Ag1 F6 Zr1 [No. 225] was studied in DFT-r2SCAN, where its volume equals 18.6 Å³/atom.
B2 In1 N3 [No. 176] (at 3 gigapascals) was studied in r²SCAN+rVV10, where its volume equals 10.4 Å³/atom.
Cs2 F6 Si1 [No. 225] (+1% (111) biaxial strain) was studied in DFT-r2SCAN, where its volume equals 19.7 Å³/atom. As measured, unstrained Cs2 F6 Si1 (Fm-3m) has a volume of 19.52 Å³/atom (diffraction).
B2 CoFe was studied in PET-OMat-S (machine-learned potential), where its volume equals 11.5 Å³/atom. When it is measured, the volume is 11.66 Å³/atom (diffraction).
In2YAl2N5 [I-4m2] was studied in PET-OMAD-S (machine-learned potential), where its volume equals 13.7 Å³/atom.
MoCo3 [P-6m2] was studied in PET-OMat-S (machine-learned potential), where its volume equals 12.1 Å³/atom. As measured, MoCo3 (P63/mmc) has a volume of 11.69 Å³/atom (diffraction).
Bi1 Na1 O6 Ta2 [No. 225] was studied in MACE-MPA-0 (machine-learned potential), where its volume equals 13.1 Å³/atom.
Within DFT-HSE06, Zn3SnO [Pm-3m] is found to have a volume of 15.9 Å³/atom.